First-principles data

We ran PBEsol on Ba4Tl3InBi4 (Cm, monoclinic) and found that its volume is 38.6 Å³ per atom.
We ran AM05 on IrPt2Al2 (C2/m) and found that its density of states within about 0.4 eV of the Fermi level is 0.240 states/eV per atom.
We ran PBEsol on CsCuC2 (P4_2/mmc, tetragonal) and found that its static dielectric constant is 7.3.
When Na2RuBr6 (R-3, rhombohedral) is calculated with PBEsol, the density of states within about 0.2 eV of the Fermi level is 0.590 states/eV per atom, the spin polarisation near the Fermi level is -99.51 % and the largest spin moment on one atom is 1.481 μB.
We ran PBEsol on Al2BP3 (P3m1, trigonal) (ε_[0001] = +2%, uniaxial) (remark: without LO-TO splitting) and found that its highest zone-center phonon frequency is 684 cm⁻¹.
We ran DD-RSH-CAM+SOC on Mg2SrWO6 (C2/m, monoclinic) and found that its calculated smallest direct gap is 6.259 eV.
When ZnAl2SnN4 (I-4, tetragonal) is calculated with r2SCAN, the volume is 11.8 Å³ per atom.
We ran PBEsol on ordered LiMg0.5Hg0.5F3 (R3, rhombohedral) (ε_[0001] = +3%, uniaxial) and found that its energy relative to the unstrained cell is 1.756 meV/atom and its uniaxial stress, positive in tension is 1.645 GPa.
When ZnAlGaSe2STe (P1, triclinic) is calculated with HSE06, the volume is 25.3 Å³ per atom.
When Li3AsSe4 (P-43m, cubic) is calculated with SevenNet-0 (machine-learned potential) (remark: without LO-TO splitting), the highest zone-center phonon frequency is 290 cm⁻¹.
We ran LDA+SOC on ordered Ba0.25Sr0.75O (Pm-3m, cubic) (-2% (001) biaxial strain) and found that its energy relative to the unstrained cell is 9.932 meV/atom and its mean in-plane stress, positive in tension is -4.839 GPa.
When Ta3Pt2 (Fmmm, orthorhombic) is calculated with optB86b-vdW, the density of states within about 0.4 eV of the Fermi level is 0.764 states/eV per atom.
We ran HSE06 on Al2S2Te (I4_1md, tetragonal) and found that its formation energy is -1.00 eV per atom.
We ran HSE06+D3(BJ) on HfSn2S3Se3 (P3m1) and found that its mean electron effective mass is 0.43 electron masses.
We ran PBEsol on Ba2Bi2O2Te3 (C2/m, monoclinic) (remark: doubtful) and found that its mean electron effective mass is 0.24 electron masses.
We ran r2SCAN+D4 on AgAlS2 (Pna21) and found that its volume is 21.0 Å³ per atom. Experimentally, AgAlS2 (P3m1) has a volume of 18.14 Å³/atom (diffraction).
We ran PBE0+SOC on Ba2AgAuO4 (C2/m, monoclinic) (sheared by +2.25% between the [100] and [001] axes) and found that its calculated band gap is 2.80 eV.
We ran PBEsol on Sc2VAlN (P4/mmm, tetragonal) (remark: without LO-TO splitting) and found that its highest zone-center phonon frequency is 639 cm⁻¹.
We ran HLE17 on Pb3Ge2Sn (P3m1, trigonal) and found that its calculated band gap is 0.00 eV.
We ran WC on MnAu2Ga (Fm-3m, cubic) (ε_[110] = +2.4%, uniaxial) and found that its density of states within about 0.2 eV of the Fermi level is 0.422 states/eV per atom, its mean Fermi velocity is 7.575 10⁵ m/s, its spin polarisation near the Fermi level is -18.36 % and its largest spin moment on one atom is 3.873 μB.
We ran r2SCAN on SrGa2Ge2 (P-3m1, trigonal) and found that its volume is 23.2 Å³ per atom.
When ordered Zr0.25Ti0.75Zn (P4mm, tetragonal) is calculated with PBEsol, the density of states within about 0.2 eV of the Fermi level is 0.780 states/eV per atom, the shear modulus (Hill average) is 53.04 GPa, the Young's modulus (Hill average) is 137.4 GPa, the elastic constant C11 is 161.8 GPa, the elastic constant C12 is 71.23 GPa and the elastic constant C13 is 95.14 GPa.
We ran PET-OMat-S (machine-learned potential) on CdB2C2 (Pnnm, orthorhombic) and found that its highest zone-centre vibration of the computed cell is 1112 cm⁻¹.
When ordered LiZnP0.5Sb0.5 (R3m, rhombohedral) is calculated with r2SCAN, the bulk modulus is 56 GPa.
When BaAg2Te2 (I4/mmm, tetragonal) is calculated with DSH, the calculated smallest direct gap is 1.529 eV.
We ran BLYP on CaCo2GeP (I4mm, tetragonal) (lattice fixed to that of SrCo2GeP) and found that its density of states within about 0.2 eV of the Fermi level is 0.501 states/eV per atom.
When ordered CuIn0.5Ga0.5Se2 (I-4, tetragonal) (ε_[110] = +2%, uniaxial) is calculated with PBEsol, the volume is 22.9 Å³ per atom.
When MoNiAl2 (P4/mmm, tetragonal) is calculated with PBEsol, the formation energy is -0.34 eV per atom.
When TaCo4Al5 (P4/mmm, tetragonal) is calculated with PBEsol, the volume is 12.2 Å³ per atom.
When Pt6CdAg3 (Pm, monoclinic) is calculated with HSE06, the density of states within about 0.2 eV of the Fermi level is 0.415 states/eV per atom.
We ran r2SCAN on MoSi2 (P4/mmm) (on the lattice of MoAl2) and found that its density of states within about 0.2 eV of the Fermi level is 0.581 states/eV per atom, its Drude plasma energy (mean over directions) is 7.452 eV, its Drude plasma energy (in the basal plane) is 7.616 eV, its Drude plasma energy (along c) is 7.111 eV, its resistivity times mean free path, ρλ (mean over directions) is 7.584 10⁻¹⁶ Ω m² and its resistivity times mean free path, ρλ (in the basal plane) is 7.336 10⁻¹⁶ Ω m².
We ran MACE-MPA-0 (machine-learned potential) on ordered RbKSe0.25S0.75 (Pm, monoclinic) and found that its shear modulus (Hill average) is 9.32 GPa, its Young's modulus (Hill average) is 23.92 GPa, its highest zone-centre vibration of the computed cell is 184.2 cm⁻¹, its energy of mixing from RbKS and RbKSe in the Pnma structure is 3.027 meV/atom, its Poisson's ratio (Hill average) is 0.284 and its longitudinal speed of sound in a polycrystal is 3.360 km/s.